- Pb2O3 in P21/c, +2% uniaxial strain along [100]: hybrid DFT (HSE06) calculated band gap E_g 2.0 eV
- Sc3AsS2 in P-3m1, trigonal: DFT-PBEsol bulk elastic modulus 102 GPa
- LiClF2 in C2/m, monoclinic: DFT (r2SCAN) volume 13 Å³/atom
- ZrNi2Zn3 in P6/mmm, hexagonal: DFT-PBEsol density of states N(E) averaged over approximately E_F ± 0.2 eV 0.691 states/eV per atom, modulus of rigidity (Hill average) 66.33 GPa, VRH Young's modulus 173.6 GPa, C11 237.7 GPa, C12 115.5 GPa, C13 97.76 GPa
- HfZr2S2Se2Te2 in Cm, monoclinic, biaxially strained by -1.2% in the (001) plane: rVV10 minimum optical phonon frequency ω_min at the Γ point (imaginary modes negative) 48.17 cm^-1
- Li3MoO3F3 in R3, rhombohedral, biaxially strained by +1% in the (0001) plane: hybrid DFT (HSE06) calculated band gap E_g 5.6 eV
- V4WOs in Cmmm, orthorhombic: hybrid DFT (HSE06) E_form -0.4 eV per atom
- WMoGe2Si2 in Cm, monoclinic: optB88-vdW density of states N(E) averaged over approximately E_F ± 0.2 eV 0.142 states/eV per atom
- TiCo2Al2 in I4/mmm, tetragonal: hybrid DFT (HSE06) volume 14 Å³/atom
- Ca2Si in Fm-3m, +4.5% uniaxial strain along [001]: PET-MAD-S 1.6 (machine-learned potential) strain energy per atom 16.31 meV/atom, uniaxial stress σ (positive in tension) 3.774 GPa
- RbICl2 in P63/mmc, hexagonal: GAM mean electronic dielectric constant ε_∞ 2.546, static refractive index n(0) averaged over directions 1.596, n_e − n_o 0.434
- Ba3Pb2SnS6 in C2, monoclinic: DFT (r2SCAN) (remark: without LO-TO splitting) highest-frequency Γ mode without LO–TO splitting 240 cm^-1
- 2H-AlP, biaxially strained by +1.6% in the (0001) plane: r²SCAN50 calculated lowest direct band-gap energy E_dir 5.216 eV [experimental value: unstrained AlP (zincblende, F-43m): smallest direct gap = 3.63 eV (at zone centre, extrapolated to 0 K)]
- ordered Mg0.2Zn0.8O in R-3m, rhombohedral: SevenNet-0 (machine-learned potential) modulus of rigidity (Hill average) 52.02 GPa, VRH Young's modulus 141.7 GPa, C11 259.3 GPa, C12 133.7 GPa, C13 119.8 GPa, C33 273.4 GPa
- Hf2S in P63/mmc: DFT (r2SCAN) minimum optical phonon frequency ω_min at the Γ point (imaginary modes negative) 78.98 cm^-1
- TaRh2 in Cmmm, orthorhombic, biaxially strained by +0.8% in the (001) plane: DFT-PBEsol volume 15 Å³/atom
- Ca2PdPt3 in R-3m, rhombohedral: optB88-vdW (remark: doubtful: it includes the strain energy of another functional's geometry) E_form -0.9 eV per atom
- CsBa2F5 in I4/mmm, tetragonal: rev-vdW-DF2 calculated band gap E_g 5.8 eV
- TiPtSSe3 in P3m1: r²SCAN+rVV10 density of states N(E) averaged over approximately E_F ± 0.2 eV 0.157 states/eV per atom
- RbCrTeS in Cm, monoclinic: WC (remark: doubtful) electron effective mass m* 0.38 m0
- MgTe in R-3m, rhombohedral, under uniaxial strain of -2% in the [11-20] direction: r²SCAN+rVV10 calculated lowest direct band-gap energy E_dir 2.767 eV [experimental value: unstrained MgTe (F-43m): band gap = 3.6 eV]
- Ti3Cu4Si2 in P-62m, hexagonal, same cell size and shape as Ti3Cu4Ge2: r²SCAN+SOC density of states N(E) averaged over approximately E_F ± 0.2 eV 0.468 states/eV per atom
- LiZnP in F-43m: DFT-PBEsol bulk elastic modulus 71 GPa
- NaLi2AgI4 in I-42m, tetragonal: DFT (LDA) calculated band gap E_g 3.0 eV
- NbAsP in C2/m, monoclinic: WC volume 17 Å³/atom
- ordered MgS0.6Se0.4 in Cm, monoclinic, biaxially strained by -2.4% in the (001) plane: DFT (r2SCAN) unit cell dimension a 13.23 Å, cell length b 3.986 Å, cell parameter along the c axis 10.06 Å, crystallographic density D_x 2.648 g cm⁻³, mean distance to the closest neighbouring atom 2.458 Å, shortest Mg–X distance (X in the first shell) 2.429 Å
- TaAu2 in P63/mmc: DFT-PBEsol density of states N(E) averaged over approximately E_F ± 0.2 eV 0.627 states/eV per atom, modulus of rigidity (Hill average) 49.69 GPa, VRH Young's modulus 138.1 GPa, C11 302.2 GPa, C12 208.4 GPa, C13 131.8 GPa
- Rh2Cu3 in I4/mmm, at 16 GPa: DFT-PBEsol (remark: without LO-TO splitting) highest-frequency Γ mode without LO–TO splitting 295 cm^-1
- BaSrPb in F-43m, cubic: DFT (LDA) (remark: without LO-TO splitting) highest-frequency Γ mode without LO–TO splitting 94 cm^-1
- TiVMoSnS8 in P2/m, monoclinic: rVV10 Hill-averaged Poisson ratio 0.253
- CuFeSb in P4/nmm: PBEsol+SOC net magnetization 0.8 μB/atom [experimental value: saturation moment per atom = 0.5667 μB (polycrystal, 2 K, SQUID magnetometry)]
- Sn3Mg3Se5Te in P3m1, trigonal: DFT (LDA) calculated band gap E_g 0.7 eV